DFT results

Calculations on monoclinic Fe₄O₈H₃ (Pm, #6) with r2SCAN+U yield an E_f of -1.42 eV/atom. Calculations on cubic NbLi₃Se₄ (P-43m, #215) with the Bethe-Salpeter equation (on r2SCAN's bands) yield a BSE binding energy of the lowest singlet exciton of 1.678 eV, a first bright exciton energy above S_1 of 286 meV, an offset above S_1 of the lowest singlet exciton that is not optically dark of 286 meV, a first bright exciton's total oscillator strength of 0.52 per nm³, an oscillator strength of the first bright exciton along its strongest polarization direction of 0.5 per nm³ and a ΔE_ST of 274.3 meV. With DFT (PBEsol), we obtain for orthorhombic MoUB₄ (Cmmm, #65) (remark: the magnetic order is undecided) a magnetization M of 0.03 Bohr magnetons per atom. With DFT (PBE), we obtain for cubic SnRu₃B (Pm-3m, #221) an E_f of -0.05 eV/atom. With DFT (r2SCAN), we obtain for La2Pt3Ge5 (Cmc21) a theoretical density of 10.39 g cm⁻³, an E_hull (compound itself excluded from the hull) of 112 meV/atom, a cohesive energy of 5.25 eV/atom and a DOS(E_F) of 0.28 per eV per atom. Calculations on rhombohedral K₂MgC₂O₆ (R-3m, #166) with DFT (r2SCAN) yield a magnetization M of 0.00 Bohr magnetons per atom. Calculations on monoclinic CoRbO₂ (P2₁/c, #14) with r2SCAN+U+rVV10 yield a magnetization M of 0.00 Bohr magnetons per atom. Calculations on hexagonal Sn₄Co₈Y₃ (P6₃mc, #186) with DFT (r2SCAN) (remark: the magnetic order is undecided) yield a maximum local magnetic moment of 1.98 Bohr magnetons, a saturation magnetisation μ_0M_s of 0.00 T and a magnitude of the spin polarization at the Fermi level of 0.0 %. In experiments on it, the saturation moment per atom is 0.1693 μB (polycrystal, 2 K, isothermal magnetisation). With DFT (r2SCAN), we obtain for monoclinic Cr₃LiO₈ (C2/m, #12) a mean atomic volume of 11.7 Å^3/atom. Calculations on tetragonal CuCsBr₃ (I4/mmm, #139) with HSEsol yield a calculated band gap of 0.67 eV. When CuCsBr3 (orthorhombic, face-sharing octahedral dimers, C2221) is measured, the band gap is 1.8 eV (powder, 300 K, diffuse reflectance UV-Vis). Calculations on SrPb3S4 (Pm-3m) with hybrid DFT (HSE06) yield a calculated band gap of 0.90 eV. With r2SCAN+U, we obtain for orthorhombic FeBiO₃ (Pmc2₁, #26) a modulus of rigidity (G) of 52.1 GPa and a Young's modulus of elasticity of 134 GPa. Calculations on tetragonal NbTaSe (P4/nmm, #129) with optB86b-vdW yield a mean atomic volume of 18.7 Å^3/atom. With r2SCAN+U, we obtain for rhombohedral CoNa₂TeO₆ (R3, #146) a mean atomic volume of 11.8 Å^3/atom. With DFT (r2SCAN), we obtain for tetragonal In₈PtSc₂ (P4/mmm, #123) a modulus of rigidity (G) of 23.7 GPa and a Young's modulus of elasticity of 64 GPa. Calculations on triclinic Nb₂Tm₄O₁₁ (P-1, #2) with DFT (PBE) (remark: 4f levels left out) yield a calculated minimum vertical gap between the valence and conduction bands of 2.55 eV.